{"formula": "tetragonal At2 Cs1 Fr1", "sg": "#123", "case": "+1.6% biaxial strain parallel to (001)", "xc": "DFT (r2SCAN)", "lattice parameter a [Å]": 6.839, "lattice parameter c [Å]": 4.721, "density [g/cm³]": 5.835, "mean NN distance [Å]": 4.155, "min. At–1NN distance [Å]": 4.155, "maximum first-shell At–neighbour separation r_max [Å]": 4.155}
{"formula": "orthorhombic Al2 B3 N5", "sg": "#44", "case": "under 9 GPa pressure", "xc": "DFT (r2SCAN)", "lattice parameter a [Å]": 2.729, "unit cell dimension b [Å]": 13.59, "lattice parameter c [Å]": 3.967, "density [g/cm³]": 3.531, "mean NN distance [Å]": 1.624, "min. N–1NN distance [Å]": 1.566}
{"formula": "orthorhombic ordered In0.5Ga0.5S", "sg": "#31", "case": "ε_[010] = -2.4%, uniaxial", "xc": "DFT (r2SCAN)", "lattice parameter a [Å]": 3.787, "unit cell dimension b [Å]": 9.893, "lattice parameter c [Å]": 4.986, "density [g/cm³]": 4.421, "mean NN distance [Å]": 2.411, "min. S–1NN distance [Å]": 2.315}
{"formula": "tetragonal Al3 B1 N2 P2", "sg": "#115", "xc": "DFT (r2SCAN)", "lattice parameter a [Å]": 3.320, "lattice parameter c [Å]": 9.325, "density [g/cm³]": 2.937, "mean NN distance [Å]": 1.956}
{"formula": "tetragonal C2 Cs1 Cu1", "sg": "#131", "xc": "DFT (r2SCAN)", "lattice parameter a [Å]": 4.906, "lattice parameter c [Å]": 9.301, "density [g/cm³]": 3.270, "mean NN distance [Å]": 1.940, "min. Cs–1NN distance [Å]": 3.437, "maximum first-shell Cs–neighbour separation r_max [Å]": 3.437, "experiment": "a = 4.941 Å (X-ray powder diffraction)"}
{"formula": "tetragonal ordered BaSe0.75Te0.25", "sg": "#139", "xc": "DFT (r2SCAN)", "lattice parameter a [Å]": 6.767, "lattice parameter c [Å]": 13.49, "density [g/cm³]": 4.911, "mean NN distance [Å]": 3.332, "min. Ba–1NN distance [Å]": 3.261, "maximum first-shell Ba–neighbour separation r_max [Å]": 3.486}
{"formula": "monoclinic Nb1 Pd2", "sg": "#12", "xc": "DFT-PBEsol", "lattice parameter a [Å]": 4.810, "unit cell dimension b [Å]": 8.348, "lattice parameter c [Å]": 2.806, "density [g/cm³]": 11.09, "mean NN distance [Å]": 2.777, "average bond length from Pd to its 12 closest atoms [Å]": 2.784}
{"formula": "YV2Ge2", "sg": "I4/mmm", "xc": "DFT (r2SCAN)", "lattice parameter a [Å]": 3.875, "lattice parameter c [Å]": 11.52, "density [g/cm³]": 6.449, "mean NN distance [Å]": 2.620}
{"formula": "tetragonal Ga1 Sc1 Zn2", "sg": "#123", "xc": "DFT (r2SCAN)", "lattice parameter a [Å]": 4.002, "lattice parameter c [Å]": 4.104, "density [g/cm³]": 6.201, "mean NN distance [Å]": 2.830}
{"formula": "SnS", "sg": "Pnma", "case": "+2.4% uniaxial strain along [001]", "xc": "DFT-PBEsol", "lattice parameter a [Å]": 11.05, "unit cell dimension b [Å]": 3.953, "lattice parameter c [Å]": 4.323, "density [g/cm³]": 5.300, "mean NN distance [Å]": 2.635, "min. S–1NN distance [Å]": 2.635, "experiment": "SnS (orthorhombic layered, Pnma): a = 3.98, b = 4.33, c = 11.18 Å (on the paper's own axes); unstrained SnS (orthorhombic, Pnma): density 5.2 g/cm³"}
{"formula": "monoclinic Mo1 S4 Zr1", "sg": "#6", "case": "+3% biaxial strain parallel to (001)", "xc": "r²SCAN+D3(BJ)", "lattice parameter a [Å]": 6.085, "unit cell dimension b [Å]": 3.438, "lattice parameter c [Å]": 6.220, "density [g/cm³]": 4.246, "mean NN distance [Å]": 2.469, "min. Mo–1NN distance [Å]": 2.447}
{"formula": "monoclinic Ge4 S4 Se1 Sn2 Te1", "sg": "#8", "xc": "DFT-PBEsol", "lattice parameter a [Å]": 21.09, "unit cell dimension b [Å]": 3.944, "lattice parameter c [Å]": 6.810, "density [g/cm³]": 5.339, "mean NN distance [Å]": 2.663, "interaxial angle β in the conventional cell [deg]": 108.6}
{"formula": "orthorhombic Ge1 Hf1 Mo1", "sg": "#62", "xc": "DFT (r2SCAN)", "lattice parameter a [Å]": 6.978, "unit cell dimension b [Å]": 3.531, "lattice parameter c [Å]": 8.315, "density [g/cm³]": 11.25, "mean NN distance [Å]": 2.624, "min. Mo–1NN distance [Å]": 2.559}
{"formula": "trigonal Ba1 La2 Se3", "sg": "#164", "xc": "DFT (r2SCAN)", "lattice parameter a [Å]": 4.407, "lattice parameter c [Å]": 10.97, "density [g/cm³]": 5.869, "mean NN distance [Å]": 3.100, "min. La–1NN distance [Å]": 3.049, "maximum first-shell La–neighbour separation r_max [Å]": 3.099}
{"formula": "cubic Mg3 O1 Sn1", "sg": "#221", "xc": "DFT (r2SCAN)", "lattice parameter a [Å]": 4.346, "density [g/cm³]": 4.200, "mean NN distance [Å]": 2.353}
{"formula": "TiMn2Ga", "sg": "Fm-3m", "xc": "DFT (r2SCAN)", "remark": "doubtful", "lattice parameter a [Å]": 6.108, "density [g/cm³]": 6.630, "mean NN distance [Å]": 2.645, "min. Ga–1NN distance [Å]": 2.645, "maximum first-shell Ga–neighbour separation r_max [Å]": 2.645}
{"formula": "monoclinic Ge3 Mo1 Si1 Ti1", "sg": "#5", "case": "-2.25% biaxial strain parallel to (010)", "xc": "DFT (r2SCAN)", "lattice parameter a [Å]": 4.734, "unit cell dimension b [Å]": 8.817, "lattice parameter c [Å]": 4.846, "density [g/cm³]": 7.335, "mean NN distance [Å]": 2.505, "min. Si–1NN distance [Å]": 2.468}
{"formula": "BaB2GeO6", "sg": "R-3", "xc": "DFT (r2SCAN)", "lattice parameter a [Å]": 4.852, "lattice parameter c [Å]": 17.27, "density [g/cm³]": 4.636, "mean NN distance [Å]": 1.560, "min. B–1NN distance [Å]": 1.376, "maximum first-shell B–neighbour separation r_max [Å]": 1.376}
{"formula": "orthorhombic Ga2 Ni3 Y1", "sg": "#65", "xc": "DFT (r2SCAN)", "lattice parameter a [Å]": 5.099, "unit cell dimension b [Å]": 8.542, "lattice parameter c [Å]": 4.010, "density [g/cm³]": 7.690, "mean NN distance [Å]": 2.531}
{"formula": "monoclinic Li2 S5 Sr2 Th1", "sg": "#12", "xc": "DFT (r2SCAN)", "lattice parameter a [Å]": 13.46, "unit cell dimension b [Å]": 4.074, "lattice parameter c [Å]": 9.953, "density [g/cm³]": 4.143, "mean NN distance [Å]": 2.655, "interaxial angle β in the conventional cell [deg]": 121.4}
{"formula": "Sn5Si7", "sg": "P3m1", "xc": "DFT (r2SCAN)", "lattice parameter a [Å]": 4.170, "lattice parameter c [Å]": 20.66, "density [g/cm³]": 4.217, "mean NN distance [Å]": 2.519}
{"formula": "cubic Ge1 Pd1", "sg": "#198", "xc": "DFT (r2SCAN)", "lattice parameter a [Å]": 5.009, "density [g/cm³]": 9.464, "mean NN distance [Å]": 2.642, "min. Pd–1NN distance [Å]": 2.642, "maximum first-shell Pd–neighbour separation r_max [Å]": 3.100}
{"formula": "Mg2Zn3O5", "sg": "I-4m2", "case": "-2% biaxial strain in the (001) plane", "xc": "DFT (r2SCAN)", "lattice parameter a [Å]": 3.164, "lattice parameter c [Å]": 23.38, "density [g/cm³]": 4.608, "mean NN distance [Å]": 1.963, "min. Zn–1NN distance [Å]": 1.970, "maximum first-shell Zn–neighbour separation r_max [Å]": 1.975}
{"formula": "triclinic Al1 Br2 Cl1", "sg": "#1", "xc": "r²SCAN+D3(BJ)", "lattice parameter a [Å]": 6.146, "unit cell dimension b [Å]": 6.223, "lattice parameter c [Å]": 6.504, "density [g/cm³]": 3.595, "mean NN distance [Å]": 2.411, "average bond length from Br to its 2 closest atoms [Å]": 2.490}